{"compound": "ordered Hg0.4Zn0.6Se0.2S0.4Te0.4", "space_group": "Cm", "method": "HSE06", "density [g/cm3]": 6.285, "average nearest-neighbour interatomic distance [Å]": 2.470, "length of lattice vector a [Å]": 13.95, "unit-cell parameter b [Å]": 4.203, "c-axis length [Å]": 10.35, "β (conventional cell) [deg]": 119.9}
{"compound": "InB4N5", "space_group": "Cm", "method": "r2SCAN", "density [g/cm3]": 5.122, "average nearest-neighbour interatomic distance [Å]": 1.613, "average nearest-neighbor distance around B (CN = 4) [Å]": 1.621}
{"compound": "Ag3TeSe2SF", "space_group": "Cm", "method": "r2SCAN", "density [g/cm3]": 5.375, "average nearest-neighbour interatomic distance [Å]": 2.391, "length of lattice vector a [Å]": 9.119, "unit-cell parameter b [Å]": 7.896, "c-axis length [Å]": 5.757, "β (conventional cell) [deg]": 100.3}
{"compound": "Zr4HfWPd2Si8", "space_group": "Cm", "method": "r2SCAN", "density [g/cm3]": 7.410, "length of lattice vector a [Å]": 10.55, "unit-cell parameter b [Å]": 7.529, "c-axis length [Å]": 8.011, "β (conventional cell) [deg]": 124.9, "average nearest-neighbor distance around Hf (CN = 7) [Å]": 2.726}
{"compound": "SnHfS3", "space_group": "Pnma", "expt.": "density = 5.578 g/cm³ (orthorhombic, calculated from X-ray cell), a = 9.139, b = 3.694, c = 13.875 Å (diffraction, on the paper's own axes)", "method": "r2SCAN", "density [g/cm3]": 5.318, "average nearest-neighbour interatomic distance [Å]": 2.545, "length of lattice vector a [Å]": 9.381, "unit-cell parameter b [Å]": 3.701, "c-axis length [Å]": 14.15, "average nearest-neighbor distance around Hf (CN = 6) [Å]": 2.548}
{"compound": "Ti3VRh4", "space_group": "I4/mmm", "method": "r2SCAN", "density [g/cm3]": 8.627, "average nearest-neighbour interatomic distance [Å]": 2.681, "length of lattice vector a [Å]": 5.838, "c-axis length [Å]": 6.847, "average nearest-neighbor distance around Ti (CN = 12) [Å]": 2.761, "average nearest-neighbor distance around V (CN = 12) [Å]": 2.761}
{"compound": "ordered Sn0.5Si1.5GeC", "space_group": "Pm", "method": "r2SCAN", "density [g/cm3]": 4.907, "average nearest-neighbour interatomic distance [Å]": 2.059, "length of lattice vector a [Å]": 5.421, "unit-cell parameter b [Å]": 2.694, "c-axis length [Å]": 8.632, "β (conventional cell) [deg]": 92.27}
{"compound": "Hf3Ti3CuTe2", "space_group": "P-62m", "method": "r2SCAN", "density [g/cm3]": 9.488, "average nearest-neighbour interatomic distance [Å]": 2.747, "length of lattice vector a [Å]": 7.429, "c-axis length [Å]": 3.654, "average nearest-neighbor distance around Hf (CN = 11) [Å]": 3.008, "average nearest-neighbor distance around Ti (CN = 11) [Å]": 3.073}
{"compound": "Hf4TeSe3H4I4", "space_group": "R3m", "method": "HSE06+D3", "density [g/cm3]": 7.851, "average nearest-neighbour interatomic distance [Å]": 2.451, "length of lattice vector a [Å]": 7.309, "c-axis length [Å]": 21.81, "average nearest-neighbor distance around Te (CN = 6) [Å]": 2.880, "average nearest-neighbor distance around Se (CN = 6) [Å]": 2.718}
{"compound": "TiSn2S4Te2", "space_group": "Cm", "method": "rVV10", "density [g/cm3]": 4.669, "average nearest-neighbour interatomic distance [Å]": 2.607, "length of lattice vector a [Å]": 14.40, "unit-cell parameter b [Å]": 3.760, "c-axis length [Å]": 8.969, "β (conventional cell) [deg]": 101.5}
{"compound": "Ba2CaB2Se3S3", "space_group": "P1", "method": "HSE06", "density [g/cm3]": 3.887, "average nearest-neighbour interatomic distance [Å]": 2.210, "length of lattice vector a [Å]": 6.720, "unit-cell parameter b [Å]": 6.755, "c-axis length [Å]": 8.138, "mean nearest-neighbor distance dNN(S) [Å]": 1.801}
{"compound": "LiCuAlGaSe4", "space_group": "I-4", "method": "PBEsol", "density [g/cm3]": 4.587, "average nearest-neighbour interatomic distance [Å]": 2.406, "length of lattice vector a [Å]": 5.510, "c-axis length [Å]": 11.52, "average nearest-neighbor distance around Al (CN = 4) [Å]": 2.414, "average nearest-neighbor distance around Ga (CN = 4) [Å]": 2.435}
{"compound": "FeOsIn6", "space_group": "Pmn21", "method": "r2SCAN", "density [g/cm3]": 8.883, "average nearest-neighbour interatomic distance [Å]": 2.626, "length of lattice vector a [Å]": 7.283, "unit-cell parameter b [Å]": 6.921, "c-axis length [Å]": 6.934, "average nearest-neighbor distance around Os (CN = 9) [Å]": 2.763}
{"compound": "ordered MgSe0.5S0.5", "space_group": "Fmm2", "method": "HSE06", "density [g/cm3]": 2.166, "average nearest-neighbour interatomic distance [Å]": 2.441, "length of lattice vector a [Å]": 10.96, "unit-cell parameter b [Å]": 11.40, "c-axis length [Å]": 7.831, "average nearest-neighbor distance around Se (CN = 4) [Å]": 2.570}
{"compound": "BaSr2Mg3O6", "space_group": "C2", "method": "HSE06", "density [g/cm3]": 4.217, "average nearest-neighbour interatomic distance [Å]": 2.090, "length of lattice vector a [Å]": 10.02, "unit-cell parameter b [Å]": 5.736, "c-axis length [Å]": 6.601, "β (conventional cell) [deg]": 90.88}
{"compound": "ordered Ba2Sn0.25Ge0.75P2", "space_group": "P1", "method": "r2SCAN", "density [g/cm3]": 4.586, "average nearest-neighbour interatomic distance [Å]": 2.688, "length of lattice vector a [Å]": 7.586, "unit-cell parameter b [Å]": 8.660, "c-axis length [Å]": 9.639, "average nearest-neighbor distance around Ge (CN = 3) [Å]": 2.368}
{"compound": "ordered ScSi0.5Ge0.5", "space_group": "Pm", "method": "r2SCAN", "density [g/cm3]": 4.255, "average nearest-neighbour interatomic distance [Å]": 2.640, "average nearest-neighbor distance around Si (CN = 2) [Å]": 2.515, "average nearest-neighbor distance around Ge (CN = 2) [Å]": 2.515}
{"compound": "Fr4NaAg3S4", "space_group": "C2/m", "method": "r2SCAN", "density [g/cm3]": 5.298, "average nearest-neighbour interatomic distance [Å]": 2.800, "length of lattice vector a [Å]": 15.84, "unit-cell parameter b [Å]": 7.228, "c-axis length [Å]": 8.836, "β (conventional cell) [deg]": 122.1}
{"compound": "Mo3Ga2B2", "space_group": "Immm", "method": "r2SCAN", "density [g/cm3]": 8.538, "average nearest-neighbour interatomic distance [Å]": 2.173, "length of lattice vector a [Å]": 3.295, "unit-cell parameter b [Å]": 3.622, "c-axis length [Å]": 14.63, "average nearest-neighbor distance around B (CN = 2) [Å]": 1.947}
{"compound": "Ca3Pt3NiPd2Ge6", "space_group": "F222", "method": "PBEsol", "density [g/cm3]": 8.638, "average nearest-neighbour interatomic distance [Å]": 2.580, "length of lattice vector a [Å]": 6.000, "unit-cell parameter b [Å]": 10.07, "c-axis length [Å]": 17.98, "average nearest-neighbor distance around Pd (CN = 4) [Å]": 2.521}
{"compound": "BaSrRhH5", "space_group": "Imm2", "method": "HSE06", "density [g/cm3]": 4.612, "average nearest-neighbour interatomic distance [Å]": 1.957, "average nearest-neighbor distance around Sr (CN = 10) [Å]": 2.772, "average nearest-neighbor distance around Ba (CN = 10) [Å]": 2.794}
{"compound": "Ba12Al2Zn", "space_group": "I4/m", "method": "r2SCAN", "density [g/cm3]": 3.751, "average nearest-neighbour interatomic distance [Å]": 3.518, "length of lattice vector a [Å]": 11.04, "c-axis length [Å]": 12.83, "average nearest-neighbor distance around Al (CN = 8) [Å]": 3.527, "average nearest-neighbor distance around Zn (CN = 8) [Å]": 3.519}
{"compound": "Ca2MnRe3O16", "space_group": "Cm", "method": "r2SCAN+D3(BJ)", "density [g/cm3]": 4.635, "average nearest-neighbour interatomic distance [Å]": 1.745, "length of lattice vector a [Å]": 14.76, "unit-cell parameter b [Å]": 6.253, "c-axis length [Å]": 10.08, "β (conventional cell) [deg]": 133.0}
{"compound": "CuAg3Cd2Si2S4Te4", "space_group": "C2", "method": "HSE06", "density [g/cm3]": 5.210, "average nearest-neighbour interatomic distance [Å]": 2.397, "length of lattice vector a [Å]": 8.588, "unit-cell parameter b [Å]": 11.73, "c-axis length [Å]": 8.270, "β (conventional cell) [deg]": 90.72}
{"compound": "SrCaMnBiO6", "space_group": "Cm", "method": "r2SCAN", "density [g/cm3]": 6.311, "average nearest-neighbour interatomic distance [Å]": 2.051, "length of lattice vector a [Å]": 9.691, "unit-cell parameter b [Å]": 5.648, "c-axis length [Å]": 5.703, "β (conventional cell) [deg]": 124.7}
{"compound": "Mn2CoNi", "space_group": "C2/m", "method": "PBEsol", "density [g/cm3]": 9.326, "average nearest-neighbour interatomic distance [Å]": 2.377, "length of lattice vector a [Å]": 7.825, "unit-cell parameter b [Å]": 4.813, "c-axis length [Å]": 5.807, "β (conventional cell) [deg]": 132.2}
{"compound": "ordered Mg0.5Zn0.5VO3", "space_group": "Amm2", "method": "PBEsol", "density [g/cm3]": 3.440, "average nearest-neighbour interatomic distance [Å]": 1.819, "length of lattice vector a [Å]": 5.204, "unit-cell parameter b [Å]": 5.254, "c-axis length [Å]": 10.15, "average nearest-neighbor distance around Mg (CN = 5) [Å]": 2.025}
{"compound": "Sb2AsTeSe", "space_group": "C2/m", "method": "r2SCAN+D3(BJ)", "density [g/cm3]": 6.127, "average nearest-neighbour interatomic distance [Å]": 2.660, "length of lattice vector a [Å]": 11.57, "unit-cell parameter b [Å]": 4.093, "c-axis length [Å]": 13.14, "β (conventional cell) [deg]": 113.9}
{"compound": "TiMnPdCd", "space_group": "Pmmm", "method": "PBEsol", "remark": "doubtful", "density [g/cm3]": 8.816, "average nearest-neighbour interatomic distance [Å]": 2.686, "average nearest-neighbor distance around Mn (CN = 12) [Å]": 2.790, "average nearest-neighbor distance around Pd (CN = 12) [Å]": 2.790}
{"compound": "NaLi3NpO5", "space_group": "Cm", "method": "PBEsol", "density [g/cm3]": 5.636, "average nearest-neighbour interatomic distance [Å]": 2.051, "length of lattice vector a [Å]": 9.711, "unit-cell parameter b [Å]": 4.439, "c-axis length [Å]": 6.845, "β (conventional cell) [deg]": 133.9}
{"compound": "PtTa2Te2Se4", "space_group": "C2/m", "method": "r2SCAN+rVV10", "density [g/cm3]": 8.717, "average nearest-neighbour interatomic distance [Å]": 2.563, "length of lattice vector a [Å]": 13.18, "unit-cell parameter b [Å]": 3.435, "c-axis length [Å]": 10.50, "β (conventional cell) [deg]": 115.3}
{"compound": "Fe4Co6NiPd5", "space_group": "P-1", "method": "PBEsol", "density [g/cm3]": 10.00, "average nearest-neighbour interatomic distance [Å]": 2.520, "length of lattice vector a [Å]": 5.155, "unit-cell parameter b [Å]": 5.156, "c-axis length [Å]": 8.519, "average nearest-neighbor distance around Ni (CN = 12) [Å]": 2.585}